{"formula": "trigonal IrAg2CuAl4", "sg": "No. 156", "case": "(11-20) surface plane, film thickness 4.2 Å", "xc": "PET-OMat-S (machine-learned potential)", "surface formation energy [J/m²]": 1.07}
{"formula": "triclinic Sc8RuCu2", "sg": "No. 2", "case": "Sc_i⁰, relative to the pure elements, supercell of 33 atoms", "xc": "PET-OMat-S (machine-learned potential)", "formation energy [eV]": 2.55}
{"formula": "Zr", "sg": "Fm-3m", "case": "(110) surface, 4.7 Å film", "experiment": "bulk Zr (hexagonal, P63/mmc): band gap 0 eV (a metal, no gap)", "xc": "HISS", "calculated E_gap [eV]": 0.00}
{"formula": "tetragonal Cu2GaAlTe4", "sg": "No. 82", "experiment": "Cu2GaAlTe4 (alloy, I-42d): band gap 1.65 eV (film, optical absorption)", "xc": "DFT-HSE06", "calculated max. energy gap near E_F [eV]": 1.565, "calculated highest occupied to lowest unoccupied eigenvalue gap [eV]": 1.565}
{"formula": "monoclinic OsSbTe", "sg": "No. 14", "case": "(100) surface plane, film thickness 12.1 Å", "xc": "optB88-vdW", "remark": "doubtful: it includes the strain energy of another functional's geometry", "surface formation energy [J/m²]": 1.16}
{"formula": "cubic LiZrRhPb", "sg": "No. 216", "case": "Sn_Pb, substituted fraction x = 1/8", "xc": "DFT-HSE06", "calculated max. energy gap near E_F [eV]": 1.635, "calculated highest occupied to lowest unoccupied eigenvalue gap [eV]": 1.635}
{"formula": "orthorhombic Cu2SiS2Se", "sg": "No. 44", "xc": "DFT-HSE06", "a [angstrom]": 3.734, "b-axis length [angstrom]": 11.11, "c-axis lattice parameter [angstrom]": 5.452, "density [g/cc]": 4.378, "nearest-neighbor distance averaged over all atoms [angstrom]": 2.205, "smallest interatomic separation [angstrom]": 2.092}
{"formula": "MnAl2", "sg": "Fddd", "case": "neutral Al vacancy, 24-atom cell, Al-rich", "xc": "DFT-HSE06", "remark": "doubtful: it includes the strain energy of another functional's geometry", "formation energy [eV]": 0.48}